Calculated properties

Q: What does PET-OMat-S (machine-learned potential) give for SnTiS4 [P-4m2, no. 115] (remark: without LO-TO splitting)?
A: The highest zone-center phonon is 361 cm⁻¹.

Q: What does DFT-PBE give for Fe2Co2Mn [I4mm, no. 107]?
A: The density of states within about 0.2 eV of the Fermi level is 1.497 states/eV per atom.

Task: estimate the LAK result for HfSn2TiO8 [C2/m].
Answer: hole mass (harmonic mean over directions) 1.724 m_e

Task: estimate the HSE06@PBE result for ZrSnPtSe6 [R3, no. 146].
Answer: calculated smallest direct gap 1.692 eV

Task: estimate the B3LYP result for Pb2HfTiO6 [P4mm, no. 99] ((001)-plane biaxial strain: +2%).
Answer: calculated band gap 4.04 eV

Task: estimate the GFN1-xTB (tight binding) result for ordered Sn0.5Ge0.5 [P63mc, no. 186].
Answer: shear modulus (Hill average) 23.58 GPa, Young's modulus (Hill average) 63.09 GPa, energy relative to the P3m1 structure -31.41 meV/atom, Poisson's ratio (Hill average) 0.338, Vickers hardness (empirical estimate) 3.560 GPa and longitudinal speed of sound in a polycrystal 4.140 km/s

Task: estimate the DFT-HSE06 result for yttria [P-4m2, no. 115].
Answer: calculated band gap 3.08 eV
In the lab, Y2O3 (bixbyite, Ia-3) shows a band gap of 5.5 eV.

Q: What does DFT-PBEsol give for SrMgF4 [P4/mmm] (remark: without LO-TO splitting)?
A: The highest zone-center phonon is 420 cm⁻¹.

Task: estimate the DFT-PBEsol result for Ru3Co4Ni [Amm2, no. 38] (lattice fixed to that of Fe3Co4Ni).
Answer: mean distance to the nearest neighbour 2.415 Å and mean distance from the Ru site to its 12 nearest neighbours 2.480 Å

Q: What does DFT-r2SCAN give for MgH2SeO5 [C2/c] (on the lattice of MgH2SO5) (remark: without LO-TO splitting)?
A: The highest zone-center phonon is 3229 cm⁻¹.

Q: What does DFT-PBE give for Dy6Fe6As12P5 [I-43m, no. 217] (remark: 4f levels left out)?
A: The calculated gap between filled and empty bands at the mesh's k-points, which can be wider than the band gap (0 if under 0.1 eV) is 0.00 eV.

Q: What does vdW-DF give for sulphur [P3221, no. 154]?
A: The volume is 26.1 Å³ per atom.
In experiments on S (Fddd), the volume is 25.52 Å³/atom (diffraction).

Task: estimate the DFT (LDA) result for ScTaV2Re2 [Imm2, no. 44].
Answer: calculated band gap 0.00 eV

Q: What does DFT-PBE give for rutile germania [P42/mnm, no. 136] ((110)-plane biaxial strain: +2.25%)?
A: The volume is 10.1 Å³ per atom.
As measured, unstrained GeO2 (P42/mnm) has a volume of 9.26 Å³/atom (diffraction).

Q: What does SevenNet-l3i5 (machine-learned potential) give for ordered Hf0.5Zr0.5 [P-6m2, no. 187]?
A: The shear modulus (Hill average) is 23.35 GPa, the Young's modulus (Hill average) is 64.88 GPa, the energy relative to the CuPt type structure is -12.95 meV/atom, the Poisson's ratio (Hill average) is 0.390, the longitudinal speed of sound in a polycrystal is 3.644 km/s and the transverse speed of sound in a polycrystal is 1.549 km/s.

Q: What does LAK give for a 2D sheet of In5SbSe9 (remark: doubtful)?
A: The ionization energy is 5.74 eV.

Q: What does GFN1-xTB (tight binding) give for lonsdaleite (C) [P63/mmc] (at 6 GPa)?
A: The electron effective mass is 0.51 electron masses.
In experiments on C (diamond, Fd-3m) at ambient pressure, the electron mass is 0.386 m_e (single crystal, conductivity, time-resolved cyclotron resonance).

Task: estimate the SevenNet-l3i5+D3(BJ) (machine-learned potential) result for K2CaH2Cl2 [P4/mmm, no. 123].
Answer: volume 26.5 Å³ per atom

Task: estimate the DFT (LDA) result for Nb3CrO8 [Immm, no. 71].
Answer: density of states within about 0.4 eV of the Fermi level 0.372 states/eV per atom, spin polarisation near the Fermi level -30.19 % and largest spin moment on one atom 2.533 μB

Task: estimate the PBE+D3(BJ) result for HfSSe [P2/m, no. 10] ((100)-plane biaxial strain: +1.5%).
Answer: lowest optical phonon at the zone centre (negative if imaginary) 56.49 cm⁻¹

Q: What does PBEsol+D3 give for Al2GaAs3 [I-4m2] (+3% biaxial strain in the (110) plane)?
A: The volume is 23.5 Å³ per atom.

Q: What does DFT (LDA) give for LiPdGa2 [Fm-3m] (at 10 GPa)?
A: The density of states within about 0.2 eV of the Fermi level is 0.206 states/eV per atom and the mean Fermi velocity is 11.05 10⁵ m/s.

Task: estimate the PBE+D3(BJ) result for WMo2VS8 [P3m1, no. 156] (uniaxial [11-20] strain of +3%).
Answer: mean transverse strain -0.562 %

Q: What does DFT-PBE give for NiAs-type MoN [P63/mmc] (-1.5% uniaxial strain along [1-100])?
A: The mean transverse strain is 0.365 %.

Task: estimate the PET-OMAD-S (machine-learned potential) result for Mo6PtSi [Pm-3, no. 200].
Answer: shear modulus (Hill average) 133.3 GPa, Young's modulus (Hill average) 341.6 GPa, elastic constant C11 493.8 GPa, elastic constant C12 143.0 GPa and elastic constant C44 110.8 GPa

Q: What does DFT-HSE06 give for a 2D sheet of ordered W0.5Mo0.5Te2?
A: The calculated band gap is 1.62 eV.

Q: What does PET-OMAD-S (machine-learned potential) give for ordered SnS0.5Se0.5 [Pmm2, no. 25]?
A: The formation energy is -0.44 eV per atom.

Task: estimate the DFT-PBE result for YGaO3 [C2/m, no. 12].
Answer: electron effective mass 0.39 electron masses

Q: What does GFN1-xTB (tight binding) give for Sn2Ge5Pb [P3m1, no. 156]?
A: The volume is 28.2 Å³ per atom.

Task: estimate the EAM (force field) result for AgMo7 [Im-3m, no. 229] (remark: without LO-TO splitting).
Answer: highest zone-center phonon 276 cm⁻¹

Q: What does HSE06@PBE give for K2TaNbO6 [P4/mmm, no. 123] (shear strain of +1.5% between the [110] and [001] directions)?
A: The calculated smallest direct gap is 3.850 eV.

Q: What does DFT-PBE give for HfZr2CN2 [Immm, no. 71]?
A: The volume is 12.3 Å³ per atom.